Calculated properties

Sc₂Nb₂O₇ (Fd3̄m, No. 227) was studied in r2SCAN, where its cell volume per atom equals 11 Å³/atom.
Fr3RbCu4 (Pmmm) (-1% biaxial strain in the (001) plane) was studied in r²SCAN+rVV10+SOC, where its cell volume per atom equals 37 Å³/atom.
Within HSE06+D3, C₄H₅N₃O₂ (P1, No. 1) (ε_[010] = +1%, uniaxial) is found to have an a-axis lattice constant of 4.046 Å, a unit-cell edge length b of 5.747 Å, a unit-cell edge length c of 6.009 Å, a D_calc of 1.567 g cm⁻³, an avg. NN distance rNN of 1.169 Å and a shortest C–X distance (X in the first shell) of 1.079 Å. As measured, C4H5N3O2 (P1) has a = 3.898, b = 5.723, c = 6.267 Å (single crystal, 104.8 K, single-crystal X-ray diffraction, on the paper's own axes).
delafossite PdCoO₂ (R3̄m, No. 166) (strained +1.2% in shear between [11̄00] and [0001]) was studied in r2SCAN, where its avg. NN distance rNN equals 1.921 Å, its shortest Co–X distance (X in the first shell) equals 1.896 Å and its d_max from Co to its first coordination shell equals 1.898 Å.
Within r2SCAN, WIr2 (C2/m) is found to have an enthalpy of formation of -0.2 eV atom⁻¹.
Within PBEsol, Cs₂SiF₆ (Fm3̄m, No. 225) is found to have a conduction-band effective mass of 0.50 m0.
Eu2H3Cl (P-3m1) was studied in WC, where its highest spin magnetic moment among all atomic sites equals 6.804 μB.
Within rVV10, CI₃F (Pnma, No. 62) (remark: doubtful) is found to have a conduction-band effective mass of 1.55 m0.
Within TASK, PtZr₃S₆Se₂ (R3̄m, No. 166) is found to have a calculated minimum direct band gap of 1.052 eV.
ordered WS₁.₇₅Te₀.₂₅ (P3m1, No. 156) was studied in rVV10, where its enthalpy of formation equals -0.7 eV atom⁻¹.
Within LDA, NaCuSe (P6₃/mmc, No. 194) is found to have a B0 of 49 GPa.
Within r2SCAN, VCo₃ (I4/mmm, No. 139) (remark: doubtful) is found to have a magnetic moment of 0.7 Bohr magnetons per atom.